Computed values

Compound & Symmetry & Case & experimental value & Method & Remark & Result \\
\hline
ThNa$_2$F$_6$ & P-62m & - & - & r²SCAN & - & directionally averaged hole effective mass (harmonic mean) 2.538 m₀; shear modulus (VRH average) 25.24 GPa; Hill Young's modulus E$_H$ 66.38 GPa; second-order elastic constant C$_{11}$ 78.97 GPa; second-order elastic constant C$_{12}$ 46.99 GPa \\
hexagonal diamond Si & P63/mmc & - & band gap = 1.2 eV (4-layer polytype, optical transmission) & LDA & - & theoretical electronic band gap 0.35 eV \\
Sr2Au2SiGe & Pmm2 & - & - & PET-OMat-S (machine-learned potential) & - & shear modulus (VRH average) 24.55 GPa; Hill Young's modulus E$_H$ 64.15 GPa \\
Zn$_3$HgS$_4$ & P3m1 & -0.75% biaxial strain in the (0001) plane & - & HSE06@PBE & - & theoretical direct gap E$_g$,dir 1.737 eV \\
MoTaO$_4$ & P2$_1$/c & - & - & MACE-MPA-0 (machine-learned potential) & - & average volume per atom 11.4 Å³/atom \\
hcp copper & - & +2% biaxial strain in the (0001) plane, other dimensions held & - & PBEsol & without LO-TO splitting & highest Γ-point phonon frequency 240 1/cm \\
InGaTe2 & P4/ncc & - & - & SCAN & - & average DOS within approximately ±0.4 eV of the Fermi level 0.092 states/eV per atom \\
Sr$_2$AlTaO$_6$ (strontium aluminum tantalate) & P4/mmm & -0.5% uniaxial strain along [100] & - & PBEsol & - & energy relative to the unstrained structure 0.375 meV/atom; uniaxial stress (+ tensile, − compressive) -1.748 GPa \\
AlB$_2$ (aluminium diboride) & P6/mmm & - & - & PBE & - & c-axis resistivity–mean free path product 6.748 10⁻¹⁶ Ω m² \\
Sn$_2$Si$_3$Ge$_5$ & Cm & +2.4% biaxial strain in the (100) plane, other dimensions held & - & PBEsol & - & energy relative to the unstrained structure 13.29 meV/atom; average of the two in-plane principal stresses (tension taken as positive) 3.572 GPa \\
SrCo7O9 & P4/mmm & - & - & r²SCAN & - & net magnetic moment μ 0.98 μ_B/atom \\
cubic perovskite NbSrO$_3$ & Pm-3m & - & NbSrO3 (Pnma): volume = 13.07 Å³/atom (diffraction) & PET-MAD-S 1.6 (machine-learned potential) & - & average volume per atom 13.2 Å³/atom \\
SiGe$_5$N$_8$ & Cc & -2.4% biaxial strain in the (001) plane & - & HSE06 & - & theoretical electronic band gap 4.67 eV \\
GaAlN$_2$ & Cm & - & - & LDA & - & directionally averaged hole effective mass (harmonic mean) 0.606 m₀ \\
hcp elemental silver & P6$_3$/mmc & - & volume = 17.81 Å³/atom (diffraction) & PET-MAD-S 1.6 (machine-learned potential) & - & average volume per atom 17.5 Å³/atom \\
Al$_3$PtNi & P3m1 & - & - & LDA & - & theoretical electronic band gap 0.00 eV \\